First-principles data

| formula | symmetry | case | theory | remark | result | experimental value |
|---|---|---|---|---|---|---|
| lawrencite (ferrous chloride) | - | - | HSEsol | - | static dielectric constant κ 6 | - |
| cubic yttrium oxide | Ia-3 | - | RPBE | - | compression modulus 128 GPa | bulk modulus 145 GPa |
| CsInTe2 | C2/c | structure relaxed with r2SCAN+rVV10 | r²SCANh | - | calculated E_g 2.5 eV | CsInTe2 (I4/mcm): band gap 2.16 eV |
| Sr(NO3)2 (strontium nitrate) | Pa-3 | - | HSE06+D3 | - | mean atomic volume 13 Å^3/atom | volume 13.23 Å³/atom (diffraction) |
| EuMg2Sb2 | P-3m1 | - | HSE06+D3 | - | E_form -0.9 eV per atom | - |
| antifluorite sodium selenide | - | - | rVV10 | - | E_form -1.1 eV per atom | formation enthalpy -82 kcal/mol (CaF2 type, 298 K) |
| Na2Ga2GeS6 | Fdd2 | single point on the r2SCAN geometry | G0W0@HSE06 | - | calculated minimum direct band gap 4.73 eV | band gap 3.29 eV (orthorhombic) |
| K2PdSe10 | Pbam | on the r2SCAN+rVV10 structure | HSE06 with spin-orbit coupling | - | calculated minimum direct band gap 1.61 eV | - |
| H4B2O4 (tetrahydroxydiboron) | P21/c | - | HSEsol | - | calculated E_g 6.2 eV | - |
| BaMnO3 (barium manganite) | P63mc | - | PBE0 | - | calculated E_g 4.7 eV | - |
| ZnAs | Pbca | - | rev-vdW-DF2 | - | lattice constant a 5.723 Å; b lattice parameter 7.271 Å; c lattice constant 7.575 Å | a = 5.673, b = 7.275, c = 7.557 Å (300 K, diffraction, on the paper's own axes) |
| TiOBr (titanium oxybromide) | Pmmn | - | RPBE | it relaxed far from the starting structure; in its own antiferromagnetic order | net magnetic moment μ 0.0 μB per atom | - |
| InF3 | R-3c | - | BLYP | - | mean atomic volume 17 Å^3/atom | volume 15.19 Å³/atom (diffraction) |
| Tl3AsSe3 (thallium arsenic selenide) | R3m | - | DFT (LDA) | - | calculated minimum direct band gap 0.09 eV | band gap 1.3 eV |
| Ag | Fm-3m | - | DFT-PBEsol | - | C33 144 GPa; C44 53.3 GPa; C66 53.3 GPa | C44 46.1 GPa (fcc, 298 K) |
| t-sodium thioantimonate | - | - | r²SCAN+D4 | the highest of several in any direction | longitudinal-optical (LO) phonon frequency at the Brillouin zone center 404 cm⁻¹ | - |
| BaB6 | Pm-3m | - | revPBE | - | E_form -0.4 eV per atom | formation enthalpy -79.6 kcal/mol (298 K) |
| CeSn3 | Pm-3m | - | r²SCAN0 | - | lattice constant a 4.741 Å | a = 4.71 Å (L1_2) |
| CoF2 | P42/mnm | - | B3LYP | in its own antiferromagnetic order | net magnetic moment μ 0.0 μB per atom | - |
| orthorhombic praseodymium scandate | - | single point on the r2SCAN geometry | HISS | 4f levels left out | calculated E_g 7.0 eV | band gap 4.74 eV |
| TbN | Fm-3m | - | r²SCANh | - | G (polycrystalline average) 132 GPa; effective isotropic Young modulus Y 315 GPa; isotropic Poisson's ratio 0.198; C11 354 GPa; C12 83.7 GPa; C13 83.7 GPa | - |
| Li2GeO3 | Cmc21 | - | BLYP | - | static dielectric constant κ 7 | static permittivity 9.5 |
| Na2MoO4 (sodium molybdate) | Fd-3m | - | revPBE+D3 | of the electrons alone, at long wavelengths | refractive index n 1.69; birefringence 0.000 | refractive index 1.714 (powder, at 589 nm, grain immersion) |
| cubic Laves phase LaPt2 | - | - | SCAN | - | net magnetic moment μ 0.0 μB per atom | - |
| B4C (boron carbide) | Cm | - | DFT (LDA) | - | compression modulus 254 GPa | B4C (rhombohedral, R-3m): bulk modulus 254 GPa (298 K) |
| PbB4O7 (lead tetraborate) | Pmn21 | - | HSEsol | - | lattice constant a 10.780 Å; b lattice parameter 4.423 Å; c lattice constant 4.212 Å | a = 10.86, b = 4.463, c = 4.251 Å (293 K, diffraction, on the paper's own axes) |
| B2 YCu | - | - | SCAN | - | E_form -0.3 eV per atom | formation enthalpy -39 kJ/mol |
| Sc5Ga3 | P63/mcm | - | optB88-vdW | - | mean atomic volume 21 Å^3/atom | - |
| eulytite (bismuth orthosilicate) | - | - | revTPSS | - | E_form -2.1 eV per atom | - |
| orthorhombic SiS2 | Ibam | - | PBE0 | - | calculated E_g 5.0 eV | - |
| scheelite-type calcium molybdate | I41/a | single point on the r2SCAN geometry | hybrid DFT (HSE06) | - | calculated E_g 4.9 eV | band gap 3.79 eV (tetragonal scheelite, powder, UV-vis diffuse reflectance) |
| Sm2Ti2O5S2 | I4/mmm | - | r²SCAN0 | - | mean atomic volume 15 Å^3/atom | volume 15.22 Å³/atom (diffraction) |